Computed values

When Ga2O3 [Pbcn] (-1% uniaxial strain along [001]) is calculated with HSE06 hybrid DFT, the calculated energy band gap is 4.3 eV. When unstrained Ga2O3 (phase not stated) is measured, the band gap is 4.6 eV (probably optical gap).
When monoclinic Bi2S3 [C2/m] is calculated with HSE06 hybrid DFT, the calculated energy band gap is 1.3 eV. Experimentally, Bi2S3 (orthorhombic, Pnma) has a band gap of 1.3 eV.
We ran LDA+SOC on tetragonal ZrRuRh2B [P4/mmm] and found that its calculated energy band gap is 0.0 eV.
We ran HSE06 hybrid DFT on orthorhombic Hf3Se [Cmcm] and found that its calculated energy band gap is 0.0 eV.
When Mg3Zn2Se2Te3 [R3m] is calculated with DD-RSH-CAM, the calculated energy band gap is 2.4 eV.
When orthorhombic ordered Li0.5Na0.5NbO3 [Pmm2] is calculated with r2SCAN meta-GGA, the calculated energy band gap is 2.4 eV.
We ran GLLB-SC on KBiO2 [C2/c] (+3% biaxial strain in the (010) plane) and found that its calculated energy band gap is 3.5 eV.
We ran HSE06 hybrid DFT on Ti2ZnN [P63/mmc] and found that its calculated energy band gap is 0.0 eV.
When orthorhombic Ag2GeTe2S [Cmc21] is calculated with HSE06 hybrid DFT, the calculated energy band gap is 0.7 eV.
We ran r2SCAN0+SOC on rhombohedral Mg3Cd4S5Se2 [R3m] (constrained to the Mg3Zn4S5Se2 lattice) and found that its calculated energy band gap is 3.9 eV.
We ran MVS on MgCN2 [R-3m] (-2% biaxial strain in the (0001) plane) and found that its calculated energy band gap is 4.4 eV.
We ran rVV10 on trigonal ordered TaMoS3.5Se0.5 [P3m1] and found that its calculated energy band gap is 0.0 eV.
We ran DD-r2SCANH on monoclinic PdTeO3 [P21/m] (+0.5% biaxial strain parallel to (001)) and found that its calculated energy band gap is 2.4 eV.
When LiScAlBiO6 [R3] is calculated with GW (G0W0@HSE06), the calculated energy band gap is 3.6 eV.
When trigonal TiMo3S6Te2 [P3m1] (+1.5% biaxial strain parallel to (0001)) is calculated with HSE06+D3(BJ), the calculated energy band gap is 0.0 eV.
When rhombohedral InGa5ScP7 [R3m] is calculated with HSE06 hybrid DFT, the calculated energy band gap is 1.7 eV.
When HfRuCoSi [F-43m] is calculated with HSE06 hybrid DFT, the calculated energy band gap is 0.0 eV.
When rhombohedral TiV2MoO6 [R3] (+2.4% biaxial strain parallel to (11-20)) is calculated with r2SCAN meta-GGA (remark: doubtful: the gap is so narrow that the bands may be crossed or inverted), the calculated energy band gap is 0.0 eV.
We ran HSE06 hybrid DFT on rhombohedral ordered In1.5Al0.5Se3 [R3] (+0.75% biaxial strain parallel to (0001)) and found that its calculated energy band gap is 0.4 eV.
We ran mBEEF on L10 TaIr (under uniaxial strain of +1.5% in the [100] direction, other dimensions fixed) and found that its calculated energy band gap is 0.0 eV.
When monoclinic ordered Cd0.5Hg0.5S [C2] (-1.2% biaxial strain parallel to (010)) is calculated with r2SCAN meta-GGA, the calculated energy band gap is 1.2 eV.
When trigonal Fe2Si [P-3m1] (shear strain of +2.25% between the [0001] and [11-20] directions) is calculated with HSE12s, the calculated energy band gap is 0.0 eV.
When LiLa2AuO2Te2 [P-4m2] is calculated with MVS, the calculated energy band gap is 2.1 eV.
We ran LAK on tetragonal HfV3P2 [I4mm] and found that its calculated energy band gap is 0.0 eV.
We ran GW (G0W0@r2SCAN) on monoclinic Ag2CdGeTe2Se2 [C2] (+1.5% biaxial strain parallel to (100)) and found that its calculated energy band gap is 0.6 eV.
We ran HISS on tetragonal TaNiCu2 [P4mm] and found that its calculated energy band gap is 0.0 eV.
We ran revTPSS on BiSbV2O8 [P2] (+4.5% biaxial strain in the (100) plane) and found that its calculated energy band gap is 2.5 eV.
When cubic ordered Sr0.75Ca0.25O [Pm-3m] is calculated with HSE06 hybrid DFT, the calculated energy band gap is 4.8 eV.
When tetragonal ScAuO [P4/nmm] is calculated with DFT (PBEsol), the calculated energy band gap is 0.0 eV.
When tetragonal CuFeSb [P4/nmm] is calculated with HSE06 hybrid DFT, the calculated energy band gap is 0.0 eV.
When Pb2GeSn [R-3m] is calculated with HSE06 hybrid DFT, the calculated energy band gap is 0.0 eV.
We ran mBEEF on Cs2K2Mg4SbAs3 [I4mm] (+1.5% biaxial strain in the (001) plane, other dimensions held) and found that its calculated energy band gap is 1.5 eV.